| Compound | Symmetry | Case | Theory | Result | measured |
|---|---|---|---|---|---|
| rhombohedral AuNa2Rb3Sb2 | R-3m | tin substituting for antimony, substitution level 1/8 | hybrid DFT (HSE06) | computed widest gap near the Fermi level 0.467 eV; net spin moment of the cell 1 μB; largest spin moment on one atom 0.247 μB | - |
| tetragonal WOCl4 | I4 | - | DFT (LDA) | computed widest gap near the Fermi level 1.786 eV; computed gap between filled and empty levels 1.786 eV | - |
| trigonal AuLaAs (11-20) | P3m1 | 11.0-Å-thick slab | hybrid DFT (HSE06) | work function 4.15 eV | - |
| monoclinic MnMgO2 | P2_1/m | neutral manganese antisite on the magnesium site (site 2 of 2), periodic cell with 32 atoms | DFT-PBEsol | net spin moment of the cell 5 μB; largest spin moment on one atom 4.319 μB | - |
| rhombohedral GeSb3 | R-3m | - | DFT-PBEsol | formation energy 0.08 eV/atom | - |
| Ba6PtS5 | C2/m | (010) surface, 20.1 Å film | hybrid DFT (HSE06) | mean distance to the nearest neighbour 3.116 Å; distance between the film's outermost nuclei 17.89 Å; shortest distance between two atoms 3.042 Å | - |
| cubic Co7Ti4Ge6 | Im-3m | tantalum substituting for titanium, substitution level 1/8 | hybrid DFT (HSE06) | substitution energy 1.15 eV | - |
| tetragonal TaCs2OCl5 | I4mm | neutral cesium monovacancy, supercell size: 36 atoms, reference: pure elements | DFT (r2SCAN) | formation energy 6.05 eV | - |
| Heusler Co2FeGe | Fm-3m | palladium substituting for iron, substitution level 1/8 | r²SCAN+rVV10 | density of states within about 0.4 eV of the Fermi level 0.317 states/eV per atom; spin polarisation near the Fermi level -1.15 %; net spin moment of the cell 44.27 μB; largest spin moment on one atom 3.132 μB | - |
| tetragonal GdSF | P4/nmm | - | hybrid DFT (HSE06) | computed widest gap near the Fermi level 1.799 eV; computed gap between filled and empty levels 1.799 eV; largest spin moment on one atom 6.978 μB | band gap 2.53 eV (optical absorption edge) |
| tetragonal Sc4YN5 (100) | I4/m | 7.2-Å-thick slab | DFT-PBEsol | computed smallest direct gap 0.996 eV | - |
| monoclinic Ga2PtHf2 | C2/m | yttrium substituting for hafnium (10-fold site), substitution level 1/12 | optB88-vdW | density of states within about 0.4 eV of the Fermi level 0.601 states/eV per atom | - |